DFT results

3R-WS2 (space group R3m) by rev-vdW-DF2 => calculated band gap 0.99 eV; vs experiment: optical gap 2.07 eV (3R)
ordered Si2.5Ge0.5N4 (space group Pm, monoclinic), uniaxially strained by +3% along [100] by PW91 => calculated band gap 3.81 eV
Ag2CuSn (space group Pmm2), -0.5% uniaxial strain along [001] by PBEsol => calculated band gap 0.00 eV
LaAgO3 (space group R-3c), started as R3c by PBEsol => calculated band gap 0.00 eV
bismuth antimonide (space group Fm-3m, cubic) by PBE => calculated band gap 0.00 eV
AlBN2 (space group P3m1, trigonal), +2% biaxial strain in (0001), no Poisson relaxation by GLLB-SC => calculated band gap 6.75 eV
Cs2ScInBr6 (space group Fm-3m, cubic) by HSE06 => calculated band gap 3.39 eV
Ge3Si3P4As2, two-dimensional (2D) nanosheet, +1% in-plane biaxial strain by HSE06@PBE => calculated band gap 2.26 eV
CdZnSSe (space group P3m1, trigonal), using the HgZnSSe cell parameters by r2SCAN => calculated band gap 1.62 eV; vs experiment: Cd0.5Zn0.5S0.5Se0.5 (wurtzite, P63mc): band gap 2.43 eV (film, 300 K, optical transmission)
rock-salt LiCl (space group Fm-3m), +2% biaxial strain in the (111) plane by PBEsol => calculated band gap 6.08 eV; vs experiment: unstrained LiCl (NaCl structure, Fm-3m): band gap 9.5 eV (approximate value)
lead metasilicate (space group Pm-3m, cubic), (111) plane strained biaxially by -1.6% by HSE06@PBE => calculated band gap 2.70 eV
Zr2N2O (space group P21/m), +1.5% biaxial strain in the (001) plane by PBEsol => calculated band gap 1.05 eV
CdHgSSe (space group R3m, rhombohedral), uniaxially strained by +1.6% along [0001] by LDA => calculated band gap 0.00 eV
TiSnTe4 (space group P3m1, trigonal) by MS2 => calculated band gap 0.00 eV
Cu2InAlO4 (space group P-3m1, trigonal), (10-10) plane strained biaxially by +2% by HSEsol (remark: doubtful: the step to a band edge, which was taken from another method's bands, may not hold here) => calculated band gap 1.87 eV
Rb4HCl3 (space group P4/mmm, tetragonal) by PBEsol => calculated band gap 3.12 eV
HgCdTe2 (space group P-4m2) by r2SCAN+rVV10 => calculated band gap 0.17 eV
InVP2Cl2 (space group Pm), -1% biaxial strain in the (100) plane by rev-vdW-DF2 => calculated band gap 0.15 eV
NaTi2CSb (space group P4/mmm, tetragonal) by HSE06 => calculated band gap 0.00 eV
SnGeSeTe (space group R3m, rhombohedral), under +3.38% shear between [0001] and [1-100] by PBE => calculated band gap 0.29 eV
FeZnO2 (space group C2/m, monoclinic) by revPBE (remark: not the ground state) => calculated band gap 0.00 eV
indium monosulfide, two-dimensional (2D) nanosheet, +6% in-plane biaxial strain by HSE06@PBE => calculated band gap 1.63 eV
FeNi2 (space group Cmmm, orthorhombic) by LAK => calculated band gap 0.00 eV
hexagonal zinc telluride (space group P6_3mc, hexagonal) by HSE06@PBE => calculated band gap 2.25 eV; vs experiment: ZnTe (P63mc): band gap 2.3 eV (nanostructure, micro-photoluminescence of single nanowires at room temperature)
ZnRuP2 (space group R3m, rhombohedral), (0001) plane strained biaxially by +1.6% by PBEsol => calculated band gap 0.00 eV
Hf3Si3N8 (space group R3, rhombohedral) by HSE06@PBE => calculated band gap 4.08 eV
rock-salt rubidium hydride by HSE06 => calculated band gap 3.59 eV; vs experiment: band gap 4.91 eV (powder, optical transmission)
Si2SbAsTe5 (space group P3m1), on the lattice of Ge2SbAsTe5 by LAK => calculated band gap 0.00 eV
In3GaAs3Sb (space group Pm, monoclinic) by PBEsol => calculated band gap 0.00 eV
Sn3S4Se2 (space group P-3m1) by HSE06 => calculated band gap 1.40 eV
WTaIrPt (space group Pmm2, orthorhombic), at 8 GPa by r2SCAN => calculated band gap 0.00 eV
CoNi2Si6 (space group Immm, orthorhombic) by LAK => calculated band gap 0.00 eV